Computed values

Calculations on Ti₄Co₇Ge₆ (Im3̄m) with PBEsol yield a density of 7.960 g/cm³, a mean distance to the nearest neighbour of 2.439 Å, a lattice constant a of 7.570 Å and a mean distance from the Ti site to its 12 nearest neighbours of 2.697 Å.
Calculations on PtNiSi2 (Pmc21) with PBEsol yield a lattice constant a of 3.449 Å, a lattice constant b of 5.780 Å, a lattice constant c of 5.346 Å, a density of 9.659 g/cm³, a mean distance to the nearest neighbour of 2.317 Å and a shortest distance from Si to its first shell of neighbours of 2.295 Å.
With MS2, we obtain for ScGa₂AlO₆ (R3) (-1.5% (0001) biaxial strain) a theoretical smallest direct gap of 4.786 eV.
With PBE, we obtain for RuSTe (Cm) a density of states within about 0.2 eV of the Fermi level of 0.590 states/eV per atom.
Calculations on SnGeSi (Pmm2) with PBEsol yield a density of states within about 0.4 eV of the Fermi level of 0.109 states/eV per atom.
Calculations on PdPtSe₂ (P3̄m1) with PBEsol yield a lowest optical phonon at the zone centre (negative if imaginary) of 56.25 cm⁻¹.
With PBE+D3(BJ), we obtain for Cu₂OSe (P4̄m2) (remark: doubtful: it includes the strain energy of another functional's geometry) an energy of formation of -0.22 eV/atom.
Calculations on Bi (P4/nmm) with PBEsol yield a volume of 33.3 Å³/atom. In experiments on Bi (R-3m), the volume is 35.38 Å³/atom (diffraction).
With PBEsol+SOC, we obtain for MoTaN₂ (P4/mmm) a theoretical band gap of 0.00 eV.
With MACE-MPA-0 (machine-learned potential), we obtain for BaCaNb₂O₆ (P4/mmm) a lowest optical phonon at the zone centre (negative if imaginary) of -120.7 cm⁻¹.
With PET-MAD-S 1.6 (machine-learned potential), we obtain for GaInAsSb (P3m1) an elastic constant C44 of 23.24 GPa, a Poisson's ratio (Hill average) of 0.269, a Vickers hardness (empirical estimate) of 4.294 GPa, a longitudinal speed of sound in a polycrystal of 4.038 km/s, a transverse speed of sound in a polycrystal of 2.270 km/s and an elastic Debye temperature of 245.7 K.
With PBEsol, we obtain for Hf₂ZrO₆ (Immm) (remark: doubtful: it includes the strain energy of another functional's geometry) an energy of formation of -3.50 eV/atom.
With LDA, we obtain for γ-P₃N₅ (-1.2% (001) biaxial strain) a lowest optical phonon at the zone centre (negative if imaginary) of 267.6 cm⁻¹, a mean electronic relative permittivity of 5.305 and a long-wavelength refractive index (mean over directions) of 2.303.
Calculations on MgZnAl₄O₈ (F4̄3m) with HSE06@PBE yield a theoretical smallest direct gap of 6.373 eV.
With PBE, we obtain for HfWV₂O₈ (Cmmm) (ferromagnetic (010) sheets with alternating magnetization) a volume of 11.3 Å³/atom.
With PBEsol, we obtain for MoCo (P4/mmm) a lowest optical phonon at the zone centre (negative if imaginary) of 182.1 cm⁻¹.
With PBE+U, we obtain for LiSbCr₂O₆ (Cmm2) a net moment of 0.40 μB/atom.
Calculations on Ge3Si3N8 (R-3m) with RPBE (remark: doubtful: it includes the strain energy of another functional's geometry) yield an energy of formation of -0.40 eV/atom.
Calculations on a nanosheet of In₃GaTe₄ (isotropic in-plane strain of +1.5%) with BLYP (remark: doubtful) yield a hole mass (harmonic mean over directions) of 2.170 m_e.
Calculations on ZrTa₅C₆ (P3̄m1) (-3% (0001) biaxial strain) with r²SCAN yield a volume of 11.0 Å³/atom.
With PBEsol, we obtain for Sc₃InN₄ (P4/mmm) (+2% uniaxial deformation along [100]) a theoretical band gap of 0.17 eV.
Calculations on NbNO (I4₁md) with GW (G0W0@PBE) yield a theoretical band gap of 1.81 eV. Experimentally, NbNO (P21/c) has an optical gap of 2.1 eV (at an unstated temperature, on a film).
With PBE, we obtain for HfCo₂Si₂ (I4/mmm) a volume of 13.3 Å³/atom.
With MACE-MPA-0 (machine-learned potential), we obtain for HgZnSeTe (P2) (+1.5% (001) biaxial strain) a volume of 27.8 Å³/atom.